Calculations on the (010) face of BiAuO<sub>2</sub> (space group C2/c, No. 15) with DFT (r2SCAN) yield a VBM depth below vacuum of 3.70 eV.

Calculations on Sc<sub>2</sub>In<sub>4</sub>O<sub>9</sub> (space group P-3c1, No. 165) with QSGW with the vertex yield a vertex-corrected QSGW band gap of 5.35 eV and a minimum direct band gap from QSGW with vertex corrections of 5.51 eV.

Calculations on the (20-1) face of Ag<sub>2</sub>Te<sub>2</sub>S (space group C2/m, No. 12) with r²SCAN+rVV10 yield a work function Φ of 5.12 eV.

With r²SCAN+rVV10, we obtain for Tl<sub>4</sub>PbSe<sub>3</sub> (space group I4/mcm, No. 140) a mass per unit volume of 9.27 g/cm³, an energy relative to competing phases of 8 meV/atom and a crystal binding energy relative to isolated atoms of 3.06 eV atom⁻¹. When Tl4PbSe3 (tetragonal, P4/ncc) is measured, the density is 9.05 g/cm³ (experimental density).

With DFT (r2SCAN), we obtain for the (111) face of Co<sub>3</sub>Pb<sub>5</sub>Ge (space group C2/m, No. 12) a surface energy of 0.70 J/m2.

With r²SCAN+rVV10, we obtain for ZrVO<sub>4</sub> (space group P2/c, No. 13) an electron effective mass m* of 2.92 mₑ.

Calculations on tetragonal AuBe7Cd32Te40 (space group I-4) with r²SCAN+rVV10 (remark: the magnetic order is undecided) yield a magnetic moment of 0.01 Bohr magnetons per atom.

Calculations on the (01-15) surface of Fe2Co2Ga (space group R-3m) (slab: large) with DFT (r2SCAN) yield an oxygen adsorption energy calculated with the r²SCAN functional of -0.834 eV.

Calculations on As<sub>2</sub>Se<sub>3</sub> (space group R-3m, No. 166) with rev-vdW-DF2 yield a magnetic moment of 0.00 Bohr magnetons per atom.

Calculations on the (110) surface of antiperovskite Ca3PbO (space group Pm-3m) with r²SCAN+rVV10 yield a work function Φ of 1.97 eV. Experiment gives Ca3PbO (Pm-3m) a work function of 3.5 eV (single crystal, (001) face, UPS).

With r²SCAN+rVV10, we obtain for monoclinic ZnWO<sub>4</sub> a heat of formation of -2.18 eV atom⁻¹. Experiment gives it a formation enthalpy of -1235 kJ/mol, or -2.134 eV/atom (298 K).

Calculations on tetradymite-type Bi<sub>2</sub>TeSe<sub>2</sub> (start: r²SCAN) with GW (G₀W₀@r²SCAN) yield a theoretical energy gap of 1.16 eV. In the lab, Bi2TeSe2 (alloy, R-3m) shows a band gap of 0.25 eV (ARPES at 10-80 K).

With hybrid DFT (HSE06), we obtain for Sn5Te6 (space group C2/m) a mass per unit volume of 6.29 g/cm³ and an energy relative to competing phases of 26 meV/atom.

With r²SCANh, we obtain for Mg<sub>8</sub>Zn<sub>7</sub>SnSi<sub>16</sub>As<sub>32</sub> (space group I-4, No. 82) a heat of formation of -0.32 eV atom⁻¹.

With DFT (r2SCAN), we obtain for the (101) surface of NaSmO2 (space group I41/amd) a surface energy of 0.82 J/m2.

With DFT (r2SCAN), we obtain for the (0001) face of CaZn<sub>2</sub>As<sub>2</sub> (space group P-3m1, No. 164) a surface energy of 0.51 J/m2.

Calculations on an interstitial bromine atom in scheelite-type ErVO<sub>4</sub> with r²SCAN, against HSE06's band edges (remark: 4f levels left out) yield a defect donor level below the conduction band edge of 1.46 eV, an E<sub>A</sub> − E<sub>V</sub> of 2.97 eV and a distance of the deepest charge transition level from the closer band edge of 1.46 eV.

Calculations on clinopyroxene CaMgSi<sub>2</sub>O<sub>6</sub> with DFT (r2SCAN) yield a theoretical E<sub>g</sub>^dir of 5.96 eV.

Calculations on La36NbW5O72 (space group P-1) with DFT-PBEsol yield a mean atomic volume of 15.7 Å³ per atom.

With hybrid DFT (HSE06), we obtain for BiAlTeO<sub>6</sub> (space group P312, No. 149) a theoretical E<sub>g</sub>^dir of 4.08 eV, a theoretical SOC-corrected band gap of 3.22 eV, a mass per unit volume of 6.84 g/cm³ and an energy relative to competing phases of -29 meV/atom.

With DFT (r2SCAN), we obtain for Zr2IrCu (space group Pmc21) a shear modulus μ of 46 GPa and a modulus of elasticity of 125 GPa.

Calculations on SrSn3Te4 (space group R-3m) with r²SCAN+rVV10 yield a mean atomic volume of 33.3 Å³ per atom.

With DFT (r2SCAN), we obtain for an interstitial boron atom in HgCd<sub>5</sub>O<sub>6</sub> (space group C2/m, No. 12) a binding energy (BE) of one additional B atom of 1.46 eV, a relaxation volume Ω<sub>rel</sub> of an interstitial boron atom of 28.9 Å^3 and a change in total magnetization of the cell upon insertion of one B atom of 0.00 Bohr magnetons.

With DFT (r2SCAN), we obtain for the (111) face of FeCo<sub>10</sub>B<sub>3</sub> (space group Fm-3m, No. 225) a r²SCAN adsorption energy of COOH of -1.56 eV, a r²SCAN adsorption energy of HCOO of -2.47 eV and an E<sub>ads</sub>(COOH) − E<sub>ads</sub>(HCOO) (r2SCAN) of 0.91 eV.